Simulation summary

vdW-DF3-opt1 gives rhombohedral RbK2ScCl6 (R-3, #148) (+1.5% strain along the [11-20] axis, no transverse cell relaxation) a theoretical band gap of 4.1 eV.
DFT-PBEsol predicts that tetragonal Li3SbS4 (I-42m, #121) has a total (electronic + ionic) dielectric constant of 7.
HISS+SOC predicts that orthorhombic Ga5PAs4 (Imm2, #44) (constrained to the In5PAs4 lattice) (remark: doubtful: the gap is so narrow that the bands may be crossed or inverted) has a theoretical minimum direct energy gap of 0.107 eV. Experiment gives unstrained GaP0.2As0.8 (alloy, F-43m) a band gap of 1.65 eV (300 K, direct, electroreflectance).
r2SCAN+SOC gives trigonal Ti3Ru3C2N4 (P3m1, #156) a formation energy from the elements of -0.6 eV per atom.
DFT-PBEsol predicts that K2Ag2Cd2Se3S (P1) has an average electron effective mass of 0.32 mₑ.
DFT-PBEsol predicts that CsRbLiAlH6 (P3m1) has an average volume per atom of 15 Å^3/atom.
DFT-PBEsol predicts that tetragonal BaPtIn5 (P4/mmm, #123) has a lowest zone-center optical phonon frequency (negative if imaginary) of 49.03 cm^-1, a phonon-limited basal-plane resistivity at room temperature of 16.03 μΩ cm, a phonon-limited resistivity along the c axis at room temperature of 21.69 μΩ cm, an electron-phonon coupling parameter of 0.423 and a mean free path of electrons at room temperature of 9.858 nm.
HSE06+BSE gives CaWO4 (I41/a) (-3% uniaxial strain along [001]) a binding energy of the lowest zero-momentum exciton of 1.433 eV, a first bright exciton energy E_X of 4.640 eV and a n(589 nm) with excitonic effects of 2.031. When unstrained CaWO4 (scheelite, I41/a) is measured, the refractive index is 1.93 (single crystal, at 589 nm, mean of the principal indices).
DFT-PBEsol predicts that tetragonal TiNbCu (P4/nmm, #129) has a formation energy from the elements of -0.1 eV per atom.
DFT-r2SCAN predicts that orthorhombic MnBi2 (Pnnm, #58) (remark: not the ground state) has a theoretical band gap of 0.0 eV.
DFT (LDA) predicts that orthorhombic GaTaO4 (Cmmm, #65) (remark: without LO-TO splitting) has a highest Γ-point phonon frequency of 846 cm^-1.
DFT-HSE06 predicts that L10 NiFe ((110) in-plane biaxial strain of +1%) (remark: doubtful: it relaxed to a cell whose proportions differ from the given one's by over 8%) has an average volume per atom of 12 Å^3/atom. In experiments on unstrained NiFe (P4/mmm), the volume is 11.49 Å³/atom (diffraction).
DFT-r2SCAN predicts that SiGe (Imm2) (-0.8% biaxial strain in the (001) plane) has a longest Ge–X distance (X = first-shell neighbor) of 2.475 angstrom and a (001) out-of-plane strain of 0.544 %.
DFT-r2SCAN gives orthorhombic BaSr5Si2O10 (Fmm2, #42) a longest Si–X distance (X = first-shell neighbor) of 1.636 angstrom.
DFT-PBEsol gives rhombohedral HgZn3STe3 (R3m, #160) a lowest zone-center optical phonon frequency (negative if imaginary) of 21.51 cm^-1.
DFT-PBEsol gives trigonal Zr2VC3 (P-3m1, #164) (constrained to the Ta2VC3 lattice) a phonon-limited basal-plane resistivity at room temperature of 41.47 μΩ cm, a phonon-limited resistivity along the c axis at room temperature of 23.10 μΩ cm, an electron-phonon coupling parameter of 0.547 and a mean free path of electrons at room temperature of 4.274 nm.
PET-OMat-S (machine-learned potential) predicts that rhombohedral Hf2V3Mn (R-3m, #166) (remark: without LO-TO splitting) has a highest Γ-point phonon frequency of 314 cm^-1.
DFT-HSE06 gives YSc6InN8 (Cmmm) a theoretical band gap of 1.5 eV.
HSE12s predicts that tetragonal SrNiSi (P4/nmm, #129) has a theoretical band gap of 0.0 eV.
optB88-vdW gives rhombohedral Ti3S5Se (R3, #146) (remark: without LO-TO splitting) a highest Γ-point phonon frequency of 360 cm^-1.
PET-OMat-S (machine-learned potential) gives C15 TiCr2 (ε_[111] = -0.5%, uniaxial) an average volume per atom of 13 Å^3/atom. Experimentally, unstrained TiCr2 (P63/mmc) has a volume of 14.05 Å³/atom (diffraction).
r2SCAN+D3(BJ) predicts that CsHO (Cmc21) (+1.5% biaxial strain in the (001) plane) has a theoretical band gap of 4.5 eV.
vdW-DF3-opt1 gives tetragonal Zn3Sc2Os (P4/mmm, #123) a formation energy from the elements of -0.3 eV per atom.
DFT-PBEsol gives monoclinic ZnHgSe2 (Cm, #8) (+2% strain along the [001] axis, no transverse cell relaxation) a lowest zone-center optical phonon frequency (negative if imaginary) of 21.00 cm^-1.